DFT results

formula  symmetry  method  mean atomic volume [Å³/atom]  expt.
B₂CNi₂Y  I4/mmm  DFT-r2SCAN  10.7  -
Ir₂MoSi₂Zr  Pmc2₁  MACE-MPA-0 (machine-learned potential)  15.1  -
diamond cubic Si  -  revPBE  20.8  volume 20.02 Å³/atom (300 K, diffraction)
In₃PSb₂  P3m1  DFT-PBE  33.0  -
tetragonal HfO₂  -  MACE-MPA-0 (machine-learned potential)  11.3  HfO2 (P21/c): volume 11.53 Å³/atom (diffraction)
PdS  P4₂/mmc  DFT-r2SCAN  18.8  PdS (P42/m): volume 17.07 Å³/atom (diffraction)
ordered In₀.₅Ga₀.₅Sb  P3m1  PET-MAD-S 1.6 (machine-learned potential)  32.0  -
WC-type NNb  P-6m2  DFT-PBE  10.9  volume 10.44 Å³/atom (diffraction)
Al₃As₅GaIn₂Sb  Cm  DFT-r2SCAN  25.6  -
AgSiY  P-62m  DFT-PBE  20.1  -
AlGa₂Ta  I-4m2  PET-OMat-S (machine-learned potential)  16.0  -
Cr₂N₅Ti₃  C2/m  PET-OMat-S (machine-learned potential)  9.2  -